1. hexagonal Cs₆AgAuO₂ in P-6m2: r²SCAN mean atomic volume 39 Å³/atom
2. tetragonal Ag₃Zn₂F₇ in I4/mmm: r²SCAN mean atomic volume 13 Å³/atom
3. tetragonal Cd₄ZnSe₅ in I-4, -2.4% biaxial strain parallel to (001): SevenNet-l3i5+D3(BJ) (machine-learned potential) mean atomic volume 27 Å³/atom
4. cubic Re₃Pt in Pm-3m: LDA mean atomic volume 14 Å³/atom
5. monoclinic ZrTiSe₄ in P2/m, uniaxially strained by -1% along [010]: HSE06+D3(BJ) mean atomic volume 22 Å³/atom [measured: unstrained ZrTiSe4 (P2/m): volume = 23.13 Å³/atom (diffraction)]
6. monoclinic LaPt₄CuGa₂ in C2/m: GGA-PBEsol (remark: doubtful: it relaxed to a cell whose proportions differ from the given one's by over 8%) mean atomic volume 17 Å³/atom
7. orthorhombic La₄Ir₃Ge in Pmm2, under 4.5 GPa: r²SCAN mean atomic volume 24 Å³/atom
8. tetragonal Pt₄NiCu₅ in P4/mmm: r²SCAN mean atomic volume 13 Å³/atom
9. tetragonal Ca₂NiGa₃Al₄ in P-4m2: vdW-DF3-opt1 mean atomic volume 19 Å³/atom
10. trigonal InAl₅As₄P₂ in P3m1: MACE-MPA-0+D3(BJ) (machine-learned potential) mean atomic volume 23 Å³/atom
11. hcp Cd in P63/mmc, at 3 GPa: optB88-vdW (remark: doubtful: the k-mesh, or the interpolation on it, may be too coarse) mean atomic volume 21 Å³/atom [measured: Cd (P63/mmc) at ambient pressure: volume = 21.59 Å³/atom (diffraction)]
12. tetragonal Sr₂Ni₄CuSb₃ in P-4m2: GGA-PBEsol mean atomic volume 19 Å³/atom
13. antiperovskite Ca₃SnO in Pm-3m, +0.75% biaxial strain parallel to (110): r²SCAN mean atomic volume 23 Å³/atom [measured: unstrained Ca3SnO (Pm-3m): volume = 22.59 Å³/atom (diffraction)]
14. rhombohedral CrRuIrGa in R3m: r²SCAN mean atomic volume 13 Å³/atom
15. m-GaTe: rev-vdW-DF2 mean atomic volume 30 Å³/atom [measured: volume = 29.94 Å³/atom (diffraction)]
16. tetragonal CsCdCl₂Br in P4/mmm: GGA-PBEsol mean atomic volume 30 Å³/atom
17. LiLaS2 in R-3m: MACE-MPA-0+D3(BJ) (machine-learned potential) mean atomic volume 22 Å³/atom
18. HfTiMoPd in P4mm, +3.6% biaxial strain in the (001) plane: r²SCAN mean atomic volume 18 Å³/atom
19. tetragonal Ti₂TaMo in P4/mmm: EAM (force field) mean atomic volume 17 Å³/atom
20. tetragonal Sc₂NiIn₈ in P4/mmm: r²SCAN mean atomic volume 22 Å³/atom
21. monoclinic TaTiVWS₈ in P2/m: rev-vdW-DF2 mean atomic volume 18 Å³/atom
22. Nb3PbO6 in P6322: r²SCAN mean atomic volume 14 Å³/atom
23. rhombohedral Mg₃Al₂O₆ in R3m: HSE mean atomic volume 10 Å³/atom
24. trigonal CoNi₂Al₃ in P-3m1: PET-OMat-S (machine-learned potential) mean atomic volume 12 Å³/atom